Computed values

| Compound | Symmetry | Case | Theory | Remark | Mean atomic volume [Å³/atom] | experimental value |
|---|---|---|---|---|---|---|
| Ti₂TaRh₃ | P4/mmm, No. 123 | - | vdW-DF3-opt1 | - | 14.8 | - |
| Ir₂NiGa | P4/mmm, No. 123 | - | DFT (PBEsol) | - | 12.9 | - |
| ReRh₂ | Immm, No. 71 | - | WC | - | 13.9 | - |
| Mn₃Pb | Cmcm, No. 63 | - | r2SCAN meta-GGA | doubtful | 18.0 | - |
| Mg3ZnSi2O8 | Cm | +3% uniaxial strain along [001] | HSE06 hybrid DFT | - | 8.9 | - |
| PtGaGe | F-43m | - | HSE06 hybrid DFT | - | 17.7 | - |
| SZO | Pnma, No. 62 | under biaxial strain of +1% in the (001) plane | r2SCAN meta-GGA | - | 14.1 | unstrained SrZrO3 (Pnma): volume = 13.79 Å³/atom (diffraction) |
| selenium(IV) oxide | Pmc2₁, No. 26 | - | PBEsol+D3 | - | 13.7 | SeO2 (P42/mbc): volume = 14.58 Å³/atom (139 K, diffraction) |
| Sc₂O₂IBr | C2/m, No. 12 | - | vdW-DF2 | - | 23.1 | - |
| AlP | P42/mnm | - | GFN1-xTB (tight binding) | - | 22.5 | - |
| ZrTiMo | P3m1 | - | PET-OMAD-S (machine-learned potential) | - | 17.4 | - |
| PbAg2Se2 | I4/mmm | - | PET-OMat-S (machine-learned potential) | - | 23.7 | - |
| Cs₂K₂ZnP₂ | R3̄m, No. 166 | under biaxial strain of -0.75% in the (112̄0) plane | r2SCAN meta-GGA | - | 38.3 | - |
| Rh2O3(II)-type indium(III) oxide | - | -0.75% [010] uniaxial strain | DFT (PBEsol) | - | 12.3 | unstrained In2O3 (R-3c): volume = 12.61 Å³/atom (diffraction) |
| cubic perovskite SrFeO3 | Pm-3m | +4.5% uniaxial strain along [001] | r2SCAN meta-GGA | - | 11.4 | - |
| GaSF | P3m1, No. 156 | - | vdW-DF-C09 | - | 19.2 | - |